Simulation summary

Within DFT (PBEsol), cesium lead cadmium chloride (Cs2PbCdCl6) (P4/mmm) is found to have a mean atomic volume of 32.0 Å^3/atom.

Within PET-OMat-S (machine-learned potential), Rb2Se3 (Cmc21) is found to have a mean atomic volume of 35.9 Å^3/atom. Experimentally, it has a volume of 34.02 Å³/atom (diffraction).

Within r2SCAN meta-GGA, Ac (Fm-3m) is found to have a mean atomic volume of 46.2 Å^3/atom.

LiCuClBr (P3m1) was studied in DFT (PBEsol), where its mean atomic volume equals 20.9 Å^3/atom.

Within r2SCAN meta-GGA, Zr2TiMoN4 (I-4m2) is found to have a mean atomic volume of 11.0 Å^3/atom.

Within DFT (PBE), inverse Heusler Fe2NiSi is found to have a mean atomic volume of 11.3 Å^3/atom.

Within DFT (PBEsol), yttrium scandium indium nitride (Y2Sc5InN8) (Cmmm) is found to have a mean atomic volume of 12.2 Å^3/atom.

Within DFT (PBE), Cd5SSe2Te2 (R3m) ([0001] axis strained uniaxially by -1%) is found to have a mean atomic volume of 31.4 Å^3/atom.

Within RPBE, disilver sulfide (Cmcm) ((001) in-plane biaxial strain of -1%) is found to have a mean atomic volume of 22.9 Å^3/atom. Experimentally, unstrained Ag2S (P21/c) has a volume of 18.93 Å³/atom (diffraction).

B2 AlNi (Pm-3m) was studied in r2SCAN meta-GGA, where its mean atomic volume equals 11.7 Å^3/atom. In experiments on it, the volume is 11.96 Å³/atom (diffraction).

Si7C (P-43m) ((111) in-plane biaxial strain of -1.6%) was studied in DFT (PBEsol), where its mean atomic volume equals 16.8 Å^3/atom.

Within DFT (PBEsol), aluminum tantalum niobium oxide (Al2TaNbO8) (Pnc2) is found to have a mean atomic volume of 10.0 Å^3/atom.

Within PBEsol+U, GeSiO4 (Cmmm) is found to have a mean atomic volume of 8.6 Å^3/atom.

Zn2GeTe3 (P3m1) was studied in DFT-LDA, where its mean atomic volume equals 29.4 Å^3/atom.

Within GFN1-xTB (tight binding), carbon (Fmmm) is found to have a mean atomic volume of 8.6 Å^3/atom. When it is measured, the volume is 8.74 Å³/atom (diffraction).

1T-titanium(IV) selenide was studied in DFT-LDA, where its mean atomic volume equals 19.7 Å^3/atom. When it is measured, the volume is 21.60 Å³/atom (diffraction).